DFT results

Au<sub>4</sub>Cu<sub>3</sub> [No. 139] / DFT (PBEsol) / bulk elastic modulus: 170 GPa
Sr<sub>4</sub>PbS<sub>5</sub> [No. 139], (100) surface, 8.4 Å slab / hybrid DFT (HSE06) / electron affinity (EA): 2.28 eV
SrH<sub>2</sub>S<sub>2</sub> [No. 164] / DFT (LDA) (remark: doubtful) / effective mass of electrons: 0.35 m_e
TaCo [No. 63], (110) surface, 12.7 Å slab / DFT (PBEsol) / electronic DOS in a window of about ±0.2 eV centered on the Fermi energy: 1.076 states/eV per atom
In<sub>3</sub>As<sub>2</sub>Sb [No. 36], (110) surface, 4.3 Å slab / DFT (PBEsol) / surface formation energy: 0.40 J/m²
InAl7As8 [R3m], Ga substituting for Al (site 2 of 7), 1 in 21 / optB86b-vdW (remark: doubtful: it includes the strain energy of another functional's geometry) / energy of substitution: 0.39 eV
In<sub>2</sub>GaN<sub>3</sub> [No. 146], neutral V<sub>Ga</sub> (site 1 of 2), 24-site supercell, all Δμ = 0 relative to the elemental phases / vdW-DF-cx (remark: doubtful: it includes the strain energy of another functional's geometry) / formation energy E<sub>f</sub>: 7.55 eV
6R-TaSe2 [R3m], As substituting for Se (site 1 of 4), 1 in 16 / rVV10 / energy of substitution: 1.01 eV
Y<sub>5</sub>Ru<sub>4</sub>Ni [No. 123], (110) surface, 9.5 Å slab / hybrid DFT (HSE06) (remark: doubtful) / electronic DOS in a window of about ±0.2 eV centered on the Fermi energy: 0.618 states/eV per atom
CoAlCl6, neutral Co vacancy in a sheet, 32-atom cell / DFT (LDA) / net spin magnetisation per cell: 2.995 μ_B / maximum atom-resolved spin moment: 0.300 μ_B
Pb5CdSe3Te3 [P3m1], Sb substituting for Te (site 3 of 3), 1 in 12 / DFT (r2SCAN) / lattice parameter along the a axis: 4.420 Å / lattice parameter c: 21.76 Å / average distance from the dopant site to its 6 nearest neighbors: 3.135 Å / relative variation of the volume per atom: -0.481 %
YbMn<sub>2</sub>Ge<sub>2</sub> [No. 139] / PBEsol+SOC (remark: 4f moments left out) / electronic DOS in a window of about ±0.4 eV centered on the Fermi energy: 0.619 states/eV per atom / maximum atom-resolved spin moment: 2.099 μ_B / maximum on-site orbital magnetic moment (absolute value): 0.022 μ_B; vs experimental value: ordered moment 3.03 μB (powder, for Mn, 10 K, neutron diffraction)